hexagonal magnesium boron nitride
functional: r2SCAN meta-GGA
net magnetic moment: 0.0 μB/atom

hexagonal ZrV₆P₄ (space group P-6m2)
functional: derived from r2SCAN and from the RPA on formation and cohesion (on r2SCAN's orbitals)
excess of the RPA's formation energy over the functional's: 0.076 eV per atom

rhombohedral YNb₂Fe₉ (space group R-3m)
functional: r2SCAN meta-GGA
largest atomic moment: 2.69 μB
magnetisation: 1.26 T
size of the spin polarisation at Fermi level: 12 %
lead of parallel spins over the best other order: 34 meV per magnetic atom

tetragonal Fe₄Ni₁₅Rh (space group P4/mmm)
functional: r2SCAN meta-GGA
formation energy: -0.1 eV/atom

cubic NbNi₅ (space group F-43m)
functional: r2SCAN meta-GGA
remark: the magnetic order is undecided
largest atomic moment: 0.22 μB
magnetisation: 0.12 T
size of the spin polarisation at Fermi level: 12 %
lead of parallel spins over the best other order: 0.0 meV per magnetic atom

MnNiAl2 (space group P4/mmm)
functional: r2SCAN meta-GGA
remark: not an altermagnet
spin polarisation of a current along its best direction: 0.00 %
largest altermagnetic splitting: 0.00 eV
mean altermagnetic splitting: 0.000 eV

tetragonal Ga₂GeTe (space group I-42d)
functional: r2SCAN+rVV10, Reuss's bound at 300 K
Reuss bulk modulus at 300 K by r2SCAN: 53.8 GPa

tetragonal Fe₂Pt (space group I4/mmm), (102) surface plane
functional: r2SCAN meta-GGA
work function: 4.5 eV

tetragonal iron monoaluminide (space group P4/mmm)
functional: r2SCAN meta-GGA
shear modulus: 82.2 GPa
Young's modulus: 206 GPa
measured: FeAl (ordered body centered cubic, Pm-3m): Young's modulus = 260.4 GPa

tetragonal Rb₂NiO₂ (space group I4/mmm)
functional: G0W0@HSE06
least direct gap within one spin by G0W0 from HSE06: 5.84 eV
splitting of the conduction edge between the spins by G0W0 from HSE06: 0.00 eV
band gap by G0W0 from HSE06: 5.77 eV
splitting of the valence edge between the spins by G0W0 from HSE06: 0.00 eV

orthorhombic YZrGa₃ (space group Cmcm)
functional: r2SCAN meta-GGA
net magnetic moment: 0.0 μB/atom

LiSrB3S6 (space group Cc)
functional: r2SCAN+rVV10
net magnetic moment: 0.0 μB/atom

orthorhombic SrAlH₅ (space group Pbcm)
functional: the RPA on a reaction (on r2SCAN's orbitals)
energy to give off H2 by the RPA: 0.41 eV per molecule

orthorhombic Mn₂Co₃Al (space group Cmmm)
functional: r2SCAN meta-GGA
formation energy: -0.3 eV/atom

monoclinic titanium(III) oxide (space group C2/c)
functional: G0W0@HSE06
least direct gap within one spin by G0W0 from HSE06: 1.96 eV
splitting of the conduction edge between the spins by G0W0 from HSE06: 0.00 eV
band gap by G0W0 from HSE06: 1.94 eV
splitting of the valence edge between the spins by G0W0 from HSE06: 0.00 eV
measured: Ti2O3 (corundum, R-3c): band gap = 0.1 eV (earlier experiment)

monoclinic Ga₂Si₂O₇ (space group P2₁/c)
functional: HSE06 hybrid DFT
theoretical least direct gap: 5.86 eV